GGA-PBEsol run on Ba1 O9 Te4 (C2/c, No. 15) finished: static k value = 19 [experiment: Ba1 O9 Te4 (phase not stated): static permittivity = 17.5 (ceramic, microwave frequency (GHz))]
RPBE run on CsB3O5 (P212121) finished: formation energy per atom = -2.3 eV per atom
B3LYP run on Ce1 P2 S7 Tl2 (P2_1/c, No. 14), structure relaxed with r2SCAN+rVV10 finished: theoretical min. direct gap = 3.52 eV
r²SCAN run on wurtzite AlN finished: bulk modulus K = 210 GPa [experiment: bulk modulus = 209 GPa (wurtzite, ultrasonics)]
r2SCAN+U+rVV10 with independent particles and r2SCAN+U+rVV10's gap run on CdCl2-type NiCl2 (R-3m, No. 166), at the r2SCAN+U+rVV10 geometry finished: ion-clamped dielectric constant = 4.03
HSE run on Cl4 O1 W1 (I4, No. 79) finished: cell parameter a = 9.574 Å [experiment: a = 8.463, c = 3.989 Å (tetragonal, X-ray powder diffraction)]
r²SCAN run on Li2 Mo1 O6 Te1 (P2_1/c, No. 14) finished: cell parameter a = 5.378 Å, unit-cell edge length b = 13.071 Å, lattice constant c = 8.437 Å, angle between the a and c axes = 124.49 deg
rVV10 run on CuCrO2 (R-3m) (remark: without LO-TO splitting) finished: highest phonon wavenumber at q = 0 (without LO–TO splitting) = 654 cm⁻¹ [experiment: highest zone-centre phonon = 702.7 cm⁻¹ (3-layer polytype, powder, Raman)]
DFT-LDA run on K2 Mo2 O7 (P-1, No. 2) finished: static k value = 12 [experiment: static permittivity = 7.5 (triclinic, ceramic, microwave frequency, sintered at 460 °C)]
HSE06+D3 run on Mg3 N4 Si1 Sr1 (I4_1/a, No. 88) finished: theoretical electronic band gap = 4.1 eV [experiment: band gap = 3.9 eV (approximate)]
r2SCAN with independent particles and HSE06's gap, where absorption reaches 1 per μm run on Ag11 K1 O16 V4 (Pbca, No. 61), at the r²SCAN equilibrium geometry finished: theoretical optical band gap = 2.34 eV
rev-vdW-DF2 run on Se3 Zr1 (P2_1/m, No. 11) finished: cell parameter a = 5.421 Å, unit-cell edge length b = 3.750 Å, lattice constant c = 9.464 Å, angle between the a and c axes = 97.38 deg [experiment: a = 5.415, b = 3.753, c = 9.473 Å (295 K, powder X-ray diffraction, on the paper's own axes)]